Calculated properties

Within MACE-MPA-0 (machine-learned potential), Lu2GaAlO6 in C2/m (remark: without LO-TO splitting) is found to have a maximum zone-center phonon frequency (no LO-TO splitting) of 725 cm^-1.
rhombohedral YZrS$_2$ in R-3m was studied in DFT-LDA, where its DOS within ~0.2 eV of E$_F$ equals 0.476 states/eV per atom and its average band velocity magnitude at E$_F$ equals 7.304 10⁵ m/s.
Hf2Zr3N5 in C2/m was studied in optB88-vdW, where its DOS within ~0.2 eV of E$_F$ equals 0.318 states/eV per atom.
Within r²SCAN, tetragonal CuO in P4$_2$/mmc (+1.5% biaxial strain in the (001) plane) is found to have a DOS within ~0.2 eV of E$_F$ of 0.532 states/eV per atom and an average band velocity magnitude at E$_F$ of 3.086 10⁵ m/s.
rhombohedral Li$_4$CoZnIn$_2$ in R3m was studied in CHGNet 0.3.0 (machine-learned potential), where its average volume per atom equals 15.7 Å^3/atom.
Within HSE, monoclinic Bi$_3$SbTe$_6$ in Pm (+2.4% uniaxial strain along [100], other dimensions held) is found to have a calculated lowest direct bandgap of 0.670 eV.
monoclinic ordered NaTa$_{0.5}$Nb$_{0.5}$O$_3$ in Cm was studied in GGA-PBE, where its Na-site bond length averaged over the 3 nearest neighbours equals 2.625 angstrom.
Within CHGNet 0.3.0 (machine-learned potential), monoclinic WO$_3$ in P2$_1$/c (+2% biaxial strain in the (001) plane, other dimensions held) (remark: doubtful) is found to have a ΔE vs. the undeformed cell of 11.74 meV atom⁻¹ and a mean biaxial stress (tension positive) of 5.997 GPa.
CSi2 in C2/m was studied in vdW-DF, where its DOS within ~0.4 eV of E$_F$ equals 0.291 states/eV per atom.
Within GGA-PBE, orthorhombic ordered Ge$_{0.25}$Si$_{0.75}$O$_2$ in Imm2 is found to have a ρ of 4.660 g/cc, a mean NN distance of 1.788 angstrom, a cell parameter a of 6.078 angstrom, a b-axis length of 6.082 angstrom and a cell length c of 10.98 angstrom.
Within PBE+D3(BJ), trigonal ordered In$_{0.75}$Ga$_{0.25}$Se in P3m1 (+2% uniaxial strain along [11-20], other dimensions held) (remark: doubtful: the gap is so narrow that the bands may be inverted) is found to have an average electron effective mass of 0.06 m0.
Within GGA-PBEsol, 24R-SiC in R3m (+3% biaxial strain in the (0001) plane) is found to have a cell parameter a of 3.173 angstrom, a cell length c of 60.09 angstrom, a ρ of 3.049 g/cc, a mean NN distance of 1.895 angstrom, a shortest bond length from C to its first coordination sphere of 1.894 angstrom and a longest C–X distance (X = first-shell neighbor) of 1.932 angstrom. Experimentally, unstrained SiC (21R, R3m) has a = 3.08, c = 52.89 Å. Experimentally, unstrained SiC (6H, P63mc) has a density of 3.217 g/cm³ (X-ray).
Within DFT-LDA, tetragonal ordered NaAuSe$_{0.5}$Te$_{0.5}$ in P4mm is found to have a ρ of 8.195 g/cc, a mean NN distance of 2.865 angstrom, a cell parameter a of 4.280 angstrom, a cell length c of 7.152 angstrom and an Au-site bond length averaged over the 12 nearest neighbours of 2.995 angstrom.
Within DFT-LDA, Ba3Au2 in R-3 is found to have a calculated band gap E$_g$ of 0.00 eV.
monoclinic ordered Ge$_{1.5}$Si$_{1.5}$N$_4$ in Cc was studied in PET-OMAD-S (machine-learned potential), where its average volume per atom equals 11.4 Å^3/atom.
Within r²SCAN, orthorhombic TaTiRu$_2$Co$_2$ in Imm2 (-4.5% biaxial strain in the (010) plane, other dimensions held) is found to have a DOS within ~0.2 eV of E$_F$ of 1.035 states/eV per atom, a ΔE vs. the undeformed cell of 114.6 meV atom⁻¹ and a mean biaxial stress (tension positive) of -32.78 GPa.
Within GGA-PBEsol, Pb2SnTiO6 in P4/mmm is found to have a calculated band gap E$_g$ of 1.58 eV.
Within r²SCAN, rhombohedral MgGa$_2$O$_4$ in R3m is found to have an average volume per atom of 10.2 Å^3/atom.
orthorhombic Li$_3$Mg$_3$Ag$_2$ in Amm2 (-1% biaxial strain in the (001) plane) was studied in GGA-PBEsol, where its cell parameter a equals 4.763 angstrom, its b-axis length equals 5.830 angstrom, its cell length c equals 10.27 angstrom, its ρ equals 3.604 g/cc, its mean NN distance equals 2.848 angstrom and its shortest bond length from Mg to its first coordination sphere equals 2.817 angstrom.
Within PET-OMAD-S (machine-learned potential), tetragonal Mg$_2$SiO$_4$ in I4/mmm (at 5 GPa) is found to have an average volume per atom of 8.9 Å^3/atom. In the lab, Mg2SiO4 (Pnma) at ambient pressure shows a volume of 10.37 Å³/atom (diffraction).
Within DFT-LDA, AlB2P3 in P-6m2 is found to have an average volume per atom of 15.3 Å^3/atom.
tetragonal LuYSc$_2$O$_6$ in P4/mmm (on the lattice of LuYAl2O6) was studied in GGA-PBE, where its harmonic mean of the directional hole effective masses equals 0.630 m0.
A sheet of SbVTe$_4$ (-1.5% uniaxial strain in its plane, at right angles to a shortest lattice vector) was studied in GGA-PBE, where its cell parameter a equals 3.783 angstrom, its b-axis length equals 7.217 angstrom, its mean NN distance equals 2.763 angstrom, its separation of the outermost nuclei along the surface normal equals 3.457 angstrom, its shortest bond length from Te to its first coordination sphere equals 2.705 angstrom and its longest Te–X distance (X = first-shell neighbor) equals 2.984 angstrom.
ZnB4Pb in Pmmm was studied in MACE-MPA-0 (machine-learned potential) (remark: doubtful: it relaxed to a cell whose proportions differ from the given one's by over 8%), where its formation energy equals 0.54 eV per atom.
Within PET-OMAD-S (machine-learned potential), a sheet of InGaSe2 (+2% biaxial strain in its plane) is found to have a ΔE vs. the undeformed cell of 6.102 meV atom⁻¹ and a mean in-plane 2D stress (positive = tensile) of 1.437 N/m.
Within GGA-PBEsol, rutile-type CrO$_2$ (-0.8% biaxial strain in the (110) plane) is found to have a strain along the (110) plane normal of 0.346 %.
Within GGA-PBEsol, LiLaV2O7 in I-4m2 (+3% uniaxial strain along [110], other dimensions held) is found to have a calculated lowest direct bandgap of 0.404 eV.
Within PBE+D3(BJ), CuPt-ordered In$_{0.5}$Ga$_{0.5}$Sb (-0.8% biaxial strain in the (0001) plane) is found to have a ΔE vs. the undeformed cell of 1.232 meV atom⁻¹ and a mean biaxial stress (tension positive) of -0.754 GPa.
KI in Pm-3m was studied in GW (G₀W₀@PBEsol), where its calculated band gap E$_g$ equals 5.31 eV. When KI (rocksalt, Fm-3m) is measured, the band gap is 6.0 eV.
Within GGA-PBEsol, t-ZrO$_2$ (+0.75% uniaxial strain along [110]) is found to have a calculated lowest direct bandgap of 4.068 eV. As measured, ZrO2 (tetragonal, P42/nmc) has a smallest direct gap of 5.87 eV (film, nanostructure, 5 nm layers in Al2O3 nanolaminate, Al2O3 absorption subtracted, optical transmission and reflection).
Within SevenNet-0 (machine-learned potential), zinc-blende MgSe in F-43m is found to have an average volume per atom of 27.0 Å^3/atom.
monoclinic ordered MoSe$_{0.25}$S$_{1.75}$ in Cm was studied in PBE+D3(BJ), where its average volume per atom equals 17.6 Å^3/atom.